| crystal | symmetry | case | measured | functional | average volume per atom [A^3/atom] |
|---|---|---|---|---|---|
| orthorhombic vanadium gallium carbide (V3GaC) | Cmcm | - | - | r²SCAN | 12.0 |
| monoclinic palladium platinum telluride (PdPtTe) | P21/m | spin-restricted | - | r²SCAN+rVV10 | 19.5 |
| SbAs2S4 | P1 | - | - | r²SCAN+rVV10 | 25.2 |
| SrCrReO6 | P312 | - | - | r²SCAN | 13.5 |
| rhombohedral lithium tantalum niobium oxide (Li4Ta3NbO12) | R3 | - | - | r²SCAN | 10.5 |
| orthorhombic intermetallic Au5CdAl2 | Immm | - | - | r²SCAN | 18.5 |
| tetragonal intermetallic Ba9In4 | I4/m | - | - | r²SCAN | 46.0 |
| La2PdCu | Amm2 | - | - | r²SCAN | 25.5 |
| CaGeSe2 | P4/mmm | - | - | r²SCAN+rVV10 | 24.0 |
| monoclinic calcium gallium phosphide (Ca3Ga2P4) | C2/c | - | - | r²SCAN+rVV10 | 22.0 |
| LuInO3 | R-3 | - | - | r²SCAN | 13.2 |
| monoclinic CoSnP2O8 | C2/m | - | - | r²SCAN+U | 11.5 |
| orthorhombic Sc3SeS2 | Immm | - | - | r²SCAN | 18.6 |
| cubic dysprosium iron oxide (DyFeO3) | Pm-3m | - | DyFeO3 (Pnma): volume 11.31 Å³/atom (293 K, diffraction) | r²SCAN+U | 11.3 |
| tetragonal barium silver fluoride (BaAg2F4) | I41/a | - | - | r²SCAN | 17.6 |
| hexagonal calcium zinc germanide (CaZnGe) | P63/mmc | - | - | r²SCAN | 21.9 |
| cubic silver selenide (AgSe2) | Pa-3 | - | - | r²SCAN+rVV10 | 22.6 |
| tetragonal TaNaO3 | P4/mbm | - | TaNaO3 (Pnma): volume 12.54 Å³/atom (diffraction) | r²SCAN+rVV10 | 11.8 |
| BaGdMo2N5 | P4/mmm | - | - | r²SCAN | 13.4 |
| monoclinic Mg3Se4O10Cl2 | C2/m | - | - | r²SCAN+U | 15.1 |
| Mg7Pt2Au2 | Imm2 | - | - | r²SCAN | 18.2 |
| KGaPH | P3m1 | - | - | r²SCAN+rVV10 | 19.6 |
| orthorhombic sodium tungsten oxide (Na2W2O7) | Cmc21 | - | Na2W2O7 (Cmce): volume 14.36 Å³/atom (diffraction) | r²SCANh | 12.5 |
| trigonal In2Mg2Se4S | P-3m1 | - | - | HSEsol | 24.7 |
| MgHg4Te5 | I-4 | - | - | HSE | 35.0 |
| orthorhombic lanthanum silver silicide (LaAgSi2) | Cmcm | - | - | r²SCAN | 20.5 |
| monoclinic ScBi2S4Cl | C2/m | - | - | r²SCAN+rVV10 | 22.9 |
| orthorhombic La4O4Se3 | Amm2 | - | volume 21.19 Å³/atom (diffraction) | r²SCAN | 21.2 |
| alpha-NaFeO2-type HfSrN2 | R-3m | - | - | rev-vdW-DF2 | 14.2 |
| tetragonal GaPO4 | I-4 | - | GaPO4 (P3121): volume 12.74 Å³/atom (293 K, diffraction) | GGA-PBEsol | 15.0 |
| orthorhombic iron carbide (Fe2C) | Pnnm | - | - | OFR2 | 9.3 |
| monoclinic CdSb2S4 | C2/m | - | - | HSE | 28.2 |